Simulation summary

IrTe2 (C2/m)
functional: r²SCAN+rVV10
calculated band gap: 0.00 eV
measured: band gap 0 eV (a metal, no gap)

CdHgSeTe(11-20) surface (P3m1, no. 156), 6.6 Å thick film
functional: LDA
calculated band gap: 1.24 eV

LaSeBr(010) surface (Pnma, no. 62), 9.0 Å thick film
functional: PBE
calculated band gap: 2.07 eV

HZO(110) surface (I41/a, no. 88), 5.4 Å thick film
functional: PBE
calculated band gap: 2.91 eV

Al6As4SbP (Cm, no. 8)
functional: WC
calculated band gap: 1.21 eV

akimotoite (MgSiO3) (R-3), (10-11) surface, 15.6 Å film
functional: HSE06@PBE
calculated band gap: 5.15 eV
measured: bulk MgSiO3 (enstatite, Pbca): band gap 8.8 eV (300 K, normal-incidence specular reflectance)

WReS2Te2 (Pm, no. 6), nanosheet, 2 monolayers
functional: LDA
calculated band gap: 0.00 eV

kawazulite (Bi2Te2Se)
functional: HSEsol
calculated band gap: 0.58 eV
measured: band gap 0.3 eV (kawazulite, rhombohedral tetradymite-type, single crystal, 295 K, infrared reflectance with Kramers-Kronig analysis)

rucklidgeite (PbBi2Te4), nanosheet, 2 monolayers
functional: rev-vdW-DF2
calculated band gap: 0.58 eV
measured: PbBi2Te4 (R-3m): band gap 0.23 eV (an indirect gap, at 17 K, by angle-resolved photoemission, on a single crystal)

RuCoGaAl(110) surface (P4mm, no. 99), 6.3 Å thick film
functional: PBE
calculated band gap: 0.00 eV

BiSbSe3 (Pnma, no. 62)
functional: PBE
calculated band gap: 0.92 eV

1T-SnSe2 (P-3m1), sheet, 3 layers
functional: PBEsol+D3
calculated band gap: 0.57 eV
measured: bulk SnSe2 (1T layered hexagonal (trigonal), P-3m1): band gap 1.0 eV (optical absorption)